Simulation summary

compound; symmetry; case; method; result; experimental value
2H-Se2W; -; -2% biaxial strain in the (0001) plane; LDA; mean atomic volume 19.0 Å³/atom; unstrained Se2W (P63/mmc): volume = 20.26 Å³/atom (diffraction)
Cr2O6RbY; No. 123; no spin; r2SCAN; density of states N(E) averaged over approximately E_F ± 0.4 eV 0.633 states/eV per atom; -
BiSbTe3; No. 160; -; LDA; ΔE_f -0.17 eV per atom; -
VMoS2Te2; P-6m2; on the lattice of WMoS2Te2; PBE; theoretical energy band gap 0.00 eV; -
Ag3O13Ti4V2; No. 12; -; PBE+U; maximum local spin moment 1.500 μ_B; -
Ba2ZrTiO6; Fm-3m; at 2.5 GPa; PBE; mean atomic volume 13.8 Å³/atom; -
Ba2Co3LaO7; No. 47; -; vdW-DF2; "density of states N(E) averaged over approximately E_F ± 0.4 eV 0.674 states/eV per atom; spin polarisation in the vicinity of the Fermi level -73.66 %; maximum local spin moment 2.160 μ_B"; -
Cs2Zn3N2S; P6/mmm; -; HSE06@PBE; theoretical minimum direct band gap 1.011 eV; -